Calculated properties

DFT (r2SCAN) run on CdY₂Ag [#123] finished: unit cell dimension a = 3.665 Å, c lattice constant = 7.431 Å, mass per unit volume = 6.624 g/cm3, mean NN distance = 3.165 Å, d_min(Ag–first shell) = 3.140 Å, distance from silver to the furthest atom in its first coordination sphere = 3.140 Å
DFT (r2SCAN) run on Sn₂Si₃ [#44], at a pressure of 6 GPa finished: unit cell dimension a = 4.033 Å, length of lattice vector b = 4.078 Å, c lattice constant = 28.86 Å, mass per unit volume = 4.501 g/cm3, mean NN distance = 2.454 Å, d_min(Si–first shell) = 2.360 Å
hybrid DFT (HSE06) run on 2H-AuAlO₂ [#194] finished: unit cell dimension a = 2.908 Å, c lattice constant = 12.14 Å, mass per unit volume = 9.560 g/cm3, mean NN distance = 1.967 Å
DFT (r2SCAN) run on AgInCl₄ [#82] (remark: doubtful: two programs disagree under PBEsol) finished: unit cell dimension a = 5.625 Å
DFT (r2SCAN) run on GaAl3N3P [Amm2], at 1.5 GPa finished: unit cell dimension a = 3.283 Å, length of lattice vector b = 6.680 Å, c lattice constant = 9.204 Å, mass per unit volume = 3.680 g/cm3, mean NN distance = 1.977 Å, d_min(Al–first shell) = 1.930 Å
DFT (r2SCAN) run on Rb₂CaThSe₄ [#10] finished: unit cell dimension a = 7.495 Å, length of lattice vector b = 4.386 Å, c lattice constant = 8.330 Å, mass per unit volume = 4.828 g/cm3, mean NN distance = 3.062 Å, β (conventional cell) = 107.6 degrees
r²SCAN+D3(BJ) run on ZrSn₂S₄Se₂ [#156] finished: unit cell dimension a = 3.711 Å, c lattice constant = 18.01 Å, mass per unit volume = 4.753 g/cm3, mean NN distance = 2.600 Å, d_min(Zr–first shell) = 2.556 Å, distance from zirconium to the furthest atom in its first coordination sphere = 2.690 Å
DFT (r2SCAN) run on Rh4Ni [I4/m], at 2.5 GPa finished: unit cell dimension a = 5.908 Å, c lattice constant = 3.730 Å, mass per unit volume = 12.00 g/cm3, mean NN distance = 2.623 Å, d_min(Ni–first shell) = 2.634 Å, distance from nickel to the furthest atom in its first coordination sphere = 2.639 Å
DFT (r2SCAN) run on Cd₂HgSe₂Te [#8] finished: unit cell dimension a = 7.699 Å, length of lattice vector b = 4.450 Å, c lattice constant = 10.87 Å, mass per unit volume = 6.340 g/cm3, mean NN distance = 2.694 Å, avg. distance from Cd to its 4 NNs = 2.705 Å
DFT (r2SCAN) run on TaAs [I41md] finished: unit cell dimension a = 3.444 Å, c lattice constant = 11.70 Å, mass per unit volume = 12.25 g/cm3, mean NN distance = 2.609 Å, avg. distance from Ta to its 6 NNs = 2.616 Å; vs experiment: a = 3.433, c = 11.633 Å (tetragonal I4_1md, 80 K, synchrotron powder XRD)
DFT (r2SCAN) run on Au3Cu5 [Cmmm], -2.4% biaxial strain in the (001) plane finished: unit cell dimension a = 7.296 Å, length of lattice vector b = 7.536 Å, c lattice constant = 3.965 Å, mass per unit volume = 13.84 g/cm3, mean NN distance = 2.594 Å, d_min(Cu–first shell) = 2.565 Å
hybrid DFT (HSE06) run on B₄PAsSb₂ [#25], at a pressure of 6 GPa finished: unit cell dimension a = 3.437 Å, length of lattice vector b = 3.440 Å, c lattice constant = 9.785 Å, mass per unit volume = 5.637 g/cm3, mean NN distance = 2.085 Å, d_min(P–first shell) = 2.008 Å
DFT (r2SCAN) run on La6AsP3Se2 [C2], +0.8% biaxial strain in the (100) plane finished: unit cell dimension a = 7.423 Å, length of lattice vector b = 13.08 Å, c lattice constant = 7.520 Å, mass per unit volume = 5.606 g/cm3, mean NN distance = 3.011 Å, d_min(La–first shell) = 2.990 Å
DFT (r2SCAN) run on CaV₂O₆ [#12], under uniaxial strain of -0.5% in the [001] direction (remark: doubtful: two programs disagree under PBEsol) finished: unit cell dimension a = 10.15 Å; vs experiment: CaV2O6 (C2/m): a = 10.063, b = 3.674, c = 7.04 Å (powder, synchrotron X-ray diffraction, on the paper's own axes)
r²SCAN+D3(BJ) run on 1T-SnSe₂ [#164], under uniaxial strain of +1.5% in the [11̄00] direction finished: unit cell dimension a = 3.865 Å, c lattice constant = 6.195 Å, mass per unit volume = 5.785 g/cm3, mean NN distance = 2.711 Å, d_min(Sn–first shell) = 2.711 Å, distance from tin to the furthest atom in its first coordination sphere = 2.733 Å; vs experiment: unstrained SnSe2 (CdI2 type (C6), P-3m1): a = 3.811 Å; unstrained SnSe2 (trigonal, P-3m1): density 6.01 g/cm³
DFT (r2SCAN) run on TiMoSi3C5 [P3m1] finished: unit cell dimension a = 3.134 Å, c lattice constant = 13.41 Å, mass per unit volume = 4.194 g/cm3, mean NN distance = 1.920 Å, d_min(C–first shell) = 1.887 Å, distance from carbon to the furthest atom in its first coordination sphere = 2.119 Å